DFT results

ordered GaP0.25As0.75 in Amm2, orthorhombic was studied in WC, where its calculated band gap equals 0.31 eV. Experimentally, GaP0.25As0.75 (alloy, F-43m) has a band gap of 1.72 eV (film, photoluminescence). Within PBEsol, CsMnI3 in P63/mmc is found to have a calculated band gap of 1.75 eV. GaAlO3 in Cm (+1.6% uniaxial strain along [001], other dimensions held) was studied in PBEsol, where its mean nearest-neighbour (NN) spacing equals 1.835 Å, its shortest center-to-vertex distance in the Ga coordination polyhedron equals 1.827 Å and its d_max from Ga to its first coordination shell equals 2.057 Å. ZrPt2GeN4 in Cm, monoclinic was studied in PBEsol, where its cell volume per atom equals 13.4 A^3/atom. Within Stillinger-Weber (force field), ordered Hg0.5Zn0.5Se in P3m1, trigonal is found to have a Voigt–Reuss–Hill shear modulus of 22.49 GPa, a Hill-averaged Young's modulus of 59.85 GPa, a c11 of 100.4 GPa, a c12 of 47.18 GPa, a c13 of 38.57 GPa and a c33 of 84.39 GPa. Within r2SCAN+rVV10, WSTe in R3m, rhombohedral (R3m-ordered, unlike-pair fraction 40%) is found to have a calculated band gap of 0.60 eV. Al2GaInO6 in Cm, monoclinic (-1% isotropic strain within the (001) plane) was studied in LDA, where its d_max from O to its first coordination shell equals 2.082 Å and its ε_zz (z normal to the (001) plane) equals 0.944 %. Within PET-OMAD-S (machine-learned potential), LaPb3 in Pm-3m is found to have a K_0 of 45 GPa. Within r2SCAN+rVV10, 2H-MoTe2 in P6_3/mmc, hexagonal ([1-100] axis strained by +3.6%, remaining dimensions unchanged) (remark: without LO-TO splitting) is found to have a top zone-centre optical mode of 289 cm⁻¹. In the lab, unstrained MoTe2 (P63/mmc) shows a highest zone-centre phonon of 290 cm⁻¹ (micro-Raman). theta-TaN was studied in revPBE, where its cell volume per atom equals 11.0 A^3/atom. When TaN (P-6m2) is measured, the volume is 10.78 Å³/atom (diffraction). Ga3AlN4 in P3m1 (+0.5% biaxial strain in the (0001) plane) was studied in GLLB-SC, where its average electron effective mass equals 0.23 m_0. Ni2PtFe in R-3m, rhombohedral was studied in EAM (force field), where its K_0 equals 162 GPa. PdNi2 in Immm (+1% biaxial strain in the (010) plane) was studied in PBEsol, where its cell volume per atom equals 12.0 A^3/atom. VTaS5 in Pm, monoclinic (at 0.5 gigapascals) was studied in SevenNet-l3i5 (machine-learned potential), where its cell volume per atom equals 20.9 A^3/atom. Al4GaBN6 in Cm, monoclinic (at 3 gigapascals) was studied in PBE, where its average electron effective mass equals 0.36 m_0. Within r2SCAN+rVV10, GeBiSb3Te7 in P3m1, trigonal (+0.75% isotropic strain within the (0001) plane) is found to have a unit-cell edge length a of 4.328 Å, a c of 23.98 Å, a mass density of 6.574 g/cm3, a mean nearest-neighbour (NN) spacing of 3.029 Å, a shortest center-to-vertex distance in the Sb coordination polyhedron of 3.010 Å and a d_max from Sb to its first coordination shell of 3.189 Å.